| Crystal | Symmetry | lab value | Functional | Result |
|---|---|---|---|---|
| LaCo$_{12}$B$_{6}$ | R$\bar{3}$m, no. 166 | - | r²SCAN | 5d orbital population per La atom (occupied states) 2.2; normalized first moment of the occupied La 5d projected density of states about E$_{F}$ -3.08 eV; 4f orbital population per La atom (occupied states) 0.2; normalized first moment of the occupied La 4f projected density of states about E$_{F}$ -1.88 eV; 3d orbital population per Co atom (occupied states) 7.8; normalized first moment of the occupied Co 3d projected density of states about E$_{F}$ -2.28 eV |
| Mn2CuZn12 | Pmmm | - | r²SCAN | 3d orbital population per Mn atom (occupied states) 5.7; normalized first moment of the occupied Mn 3d projected density of states about E$_{F}$ -3.16 eV; 3d orbital population per Cu atom (occupied states) 9.8; normalized first moment of the occupied Cu 3d projected density of states about E$_{F}$ -3.30 eV; 3d orbital population per Zn atom (occupied states) 10; normalized first moment of the occupied Zn 3d projected density of states about E$_{F}$ -7.76 eV |
| Sm4Si2O7Se3 | I41/amd | - | r²SCAN | average Bader volume of Sm 16.1 Å³; average Bader volume of Si 2.8 Å³; average Bader volume of O 13.7 Å³; average Bader volume of Se 30.1 Å³ |
| 3R-WS$_{2}$ | R3m, no. 160 | WS2 (2M (monoclinic, 1T' layers), C2/m): Debye temperature 206.7 K (powder, calorimetric, heat capacity) | r2SCAN+rVV10 | K/G 1.43; compressional wave velocity 3.92 km/s; S-wave velocity V$_{S}$ 2.36 km/s; mean acoustic wave velocity 2.61 km/s; Θ$_{D}$ 296 K; minimum lattice thermal conductivity κ$_{min}$ 0.70 W/mK |
| NaGdTe$_{4}$ | P4/nbm, no. 125 | - | r2SCAN+rVV10 | average Bader volume of Na 10.1 Å³; average Bader volume of Gd 18.5 Å³; average Bader volume of Te 38.9 Å³ |
| Cu$_{2}$TiS$_{3}$ | C2/m, no. 12 | - | r²SCAN | E$_{form}$ -0.91 eV/atom |
| Y3MgGa | Cmcm | - | r²SCAN | net magnetization 0.00 Bohr magnetons per atom |
| Zr3NiC | Cmcm | - | r²SCAN | DOS at the Fermi level 0.61 per eV per atom |
| C$_{9}$H$_{10}$ClNO$_{5}$S | P$\bar{1}$, no. 2 | - | r2SCAN+rVV10 | m*$_{DOS}$ (electrons) 5.7 m_0; effective DOS N$_{c}$ (T = 300 K) 3.5e+20 cm⁻³; energy difference between the first and second conduction bands 0.02 eV; m$_{h}$* 7.9 m_0; density of states effective mass of holes 6.1 m_0; effective DOS N$_{v}$ (T = 300 K) 3.8e+20 cm⁻³ |
| Zr$_{10}$RhSnSb$_{4}$ | I422, no. 97 | - | r²SCAN | average volume per atom 21.8 A^3/atom |
| Sc$_{2}$CoZn$_{3}$ | R$\bar{3}$m, no. 166 | - | r²SCAN | net magnetization 0.12 Bohr magnetons per atom |
| MgIn$_{5}$Sn$_{2}$ | Pbam, no. 55 | - | r²SCAN | L* (CIELAB colour) 95; a* value 0.00; CIELAB b* 0.00; C*$_{ab}$ 0.00 |
| CaAu$_{2}$Si | Cmcm, no. 63 | - | r²SCAN | intensity reflection coefficient at 450 nm 54 %; intensity reflection coefficient at 550 nm 48 %; intensity reflection coefficient at 633 nm 49 %; intensity reflection coefficient at 650 nm 52 % |
| Nb$_{2}$FeCoIr$_{2}$Zn$_{2}$ | P$\bar{4}$m2, no. 115 | - | r²SCAN | ρλ figure of merit along the worst transport axis 26.3 ×10⁻¹⁶ Ω m² |
| HfVSb | I4/mmm, no. 139 | - | r²SCAN | V–Sb nearest-neighbor distance 2.77 angstrom; Hf–Sb nearest-neighbor distance 2.88 angstrom |
| AgTaO$_{2}$F$_{2}$ | P2$_{1}$/m, no. 11 | - | r²SCAN | shear modulus μ 22.9 GPa; modulus of elasticity 61.8 GPa; Poisson's ratio (μ) 0.35; calculated density 6.90 g/cm^3; modulus of hydrostatic compression 55.2 GPa; A$_{U}$ 3.2 |
| La$_{2}$Ni$_{4}$Ge$_{3}$Si | P$\bar{4}$m2, no. 115 | - | r²SCAN | interband part of Im ε(ω) at a photon energy of 0.5 eV 66; interband part of Im ε(ω) at a photon energy of 0.75 eV 37; interband part of Im ε(ω) at a photon energy of 1 eV 26; interband part of Im ε(ω) at a photon energy of 1.25 eV 20; interband part of Im ε(ω) at a photon energy of 1.5 eV 14; interband part of Im ε(ω) at a photon energy of 2 eV 12 |
| Nb3AsSe3 | P63/m | - | r²SCAN | interband part of Im ε(ω) at a photon energy of 3 eV 8.0; interband part of Im ε(ω) at a photon energy of 5 eV 9.8 |
| Mg$_{2}$ScCr$_{3}$Se$_{8}$ | R$\bar{3}$m, no. 166 | - | r²SCAN | formation energy relative to the convex hull 21 meV/atom; E$_{coh}$ per atom 3.94 eV/atom; calculated density 4.60 g/cm^3 |
| ScCoAs | P$\bar{6}$2m, no. 189 | - | r²SCAN | magnitude of C$_{Q}$(Co) 1.63 MHz; frequency of the uppermost Co NQR line 0.349 MHz |
| HgGa$_{2}$Cl$_{8}$ | C2/m, no. 12 | - | r2SCAN+rVV10 | m*$_{DOS}$ (electrons) 0.93 m_0; effective DOS N$_{c}$ (T = 300 K) 2.2e+19 cm⁻³; energy difference between the first and second conduction bands 1.67 eV; m$_{h}$* 9.4 m_0; density of states effective mass of holes 12 m_0; effective DOS N$_{v}$ (T = 300 K) 1e+21 cm⁻³ |
| barite-type EuSO$_{4}$ | - | - | HSE | calculated smallest direct band-gap energy E$_{g}$,dir 4.19 eV |
| FrK$_{2}$Yb(PO$_{4}$)$_{2}$ | P$\bar{3}$m1, no. 164 | - | r²SCAN | electron effective mass in the ab plane 19 m_0 |
| KTlAg$_{2}$I$_{4}$ | I222, no. 23 | - | r2SCAN+rVV10 shifted to the HSE06 gap | refractive index at 589 nm for light polarized along a 2.40; refractive index along the b axis at 589 nm 2.37; real part of the refractive index for E ∥ c at 589 nm 2.22 |